1. LuCr3Se6 (R-3): r2SCAN+rVV10 splitting of the conduction edge between the spins 0.78 eV
2. K2PdTe (Cmcm): r²SCAN volume 31 Å³/atom
3. CePtP (P63/mmc): r²SCAN density 9.91 g/cm³, energy above competing phases -113 meV/atom, cohesive energy 5.85 eV/atom, states at Fermi level 0.73 per eV per atom
4. LaCuO2 (P4/nmm): HSE06 calculated least direct gap 2.04 eV
5. Ca4Cd2AsP3 (Cm), gap: HSE06, wavelength: 589, thickness: 500: r2SCAN with independent particles and HSE06's gap, at 589 nm refractive index at 589 nm 3.49, birefringence at 589 nm 0.268
6. TiMoCl6 (C2): r2SCAN+U+rVV10 formation energy -1.6 eV/atom
7. K2La2MnTe5 (Cm): r²SCAN magnetic moment 0.0 μB/atom
8. Co4C (Pm-3m): r²SCAN calculated band gap 0.0 eV
9. TlSbF6 (R-3): PBE volume 19 Å³/atom
10. NaNb2O4 (Pmm2), NM calculation: r²SCAN density 5.00 g/cm³, cohesive energy 6.18 eV/atom, states at Fermi level 0.142 per eV per atom
11. NaFe2Zn2As3 (P2/c): r²SCAN magnetic moment 0.0 μB/atom
12. (NH4)2B4O7·H2O (Fdd2): HSE06 calculated band gap 6.5 eV
13. Cu2Br3Cl (P1): optB86b-vdW formation energy -0.4 eV/atom
14. Sr2Br3 (C2/m): HSEsol formation energy -2.0 eV/atom
15. Na2PdH6 (Fm-3m): r²SCAN magnetic moment 0.0 μB/atom
16. Sb2(NH3)NHCl12 (P1): r2SCAN+D4 formation energy -0.6 eV/atom
17. K4Li2Pr4Bi5 (P-3m1): the Hubbard-I limit (on PBEsol, with multiplets scaled to measurement) f ion's valence in the Hubbard-I limit 3, energy to bring an electron from the filled bands into the f shell, in the Hubbard-I limit 2.4 eV
18. KLiZnTe2 (I-4m2): HSE06 calculated band gap 2.4 eV
19. Mg(OH)2·H2O (Pc): r2SCAN+rVV10 density 2.12 g/cm³, cohesive energy 4.02 eV/atom
20. Rb2Te (P63/mmc): r²SCAN volume 43 Å³/atom
21. W3Ir2B13 (P-6m2): r²SCAN magnetic moment 0.0 μB/atom
22. TiCl3 (Pnnm): PBE density 2.69 g/cm³, energy above competing phases 91 meV/atom, cohesive energy 3.98 eV/atom, states at Fermi level 0.56 per eV per atom [measured: TiCl3 (phase not stated): density 2.66 g/cm³ (298 K), cohesive energy 3.93 eV per atom (heats of formation)]
23. CaHo2O4 (Fd-3m): r²SCAN formation energy -3.7 eV/atom
24. Y11Sc2Ni6 (Cm): r²SCAN formation energy -0.2 eV/atom
25. Mo3S2Cl6 (Cm): PBEsol density 3.84 g/cm³
26. CaLaCoO4 (C2/m): r²SCAN volume 12 Å³/atom
27. PH2Cl (P21/c): r2SCAN+D4 formation energy -0.3 eV/atom
28. zincblende GaP: r²SCAN density 4.13 g/cm³, energy above competing phases -459 meV/atom, cohesive energy 3.64 eV/atom [measured: density 4.138 g/cm³ (zinc blende), cohesive energy 165.6 kcal/mol (298 K)]
29. U4O11 (Cmmm): r2SCAN+U density 8.35 g/cm³, energy above competing phases 58 meV/atom
30. KNiBrCl2 (P4/mmm): r2SCAN+rVV10 formation energy -1.4 eV/atom
31. Na2NiSe2 (Cmc2_1): HSE06 calculated band gap 1.9 eV
32. NiCoO2 (R-3m): r²SCAN calculated band gap 0.8 eV